With DFT-PBEsol, we obtain for MgSc2O4 (magnesium scandium oxide) [R3m] a hole eff. mass (directional harmonic avg.) of 3.435 m0, a polycrystalline shear modulus in the Voigt-Reuss-Hill approximation of 67.98 GPa, a modulus of elasticity (Hill average) of 178.1 GPa, a single-crystal elastic constant C11 of 273.6 GPa and a single-crystal elastic constant C12 of 113.7 GPa.
With rev-vdW-DF2, we obtain for LiCu3TiTe4 (lithium copper titanium telluride) [P-43m] a V/N of 25.5 Å³/atom.
With DFT-PBEsol, we obtain for intermetallic Nb4Rh [R-3m] an electrical resistivity at 300 K of 22.9 micro-ohm cm.
Calculations on pyrite-type PtSb2 [Pa-3] (-2.25% biaxial strain in the (001) plane, other dimensions held) with DFT-r2SCAN (remark: without LO-TO splitting) yield a highest Γ-point phonon frequency of 214 cm⁻¹. In the lab, unstrained PtSb2 (Pa-3) shows a highest zone-centre phonon of 202 cm⁻¹ (single crystal, 295 K, far-infrared reflectivity).
Calculations on ordered Sc0.5In0.25Al0.25N [R3m] with DD-r²SCANH yield a theoretical energy gap of 2.10 eV.
With DFT (LDA), we obtain for RaAuSeF [P4/nmm] a theoretical energy gap of 0.17 eV.
With MACE-MPA-0 (machine-learned potential), we obtain for Au6Sn2Bi3Sb [Amm2] a polycrystalline shear modulus in the Voigt-Reuss-Hill approximation of 10.85 GPa, a modulus of elasticity (Hill average) of 30.81 GPa, a maximum zone-centre phonon frequency ω_max of the modelled cell of 113.7 cm⁻¹, an alloy formation enthalpy from the I4/mmm parent compounds Au3SnSb2 and Au3SnBi2 of 3.945 meV per atom, a VRH Poisson's ratio of 0.419 and a longitudinal sound speed in the polycrystalline material of 2.567 km s⁻¹.
Calculations on MgPt6Zn [Fm-3m] with DFT-HSE06 yield a theoretical energy gap of 0.00 eV.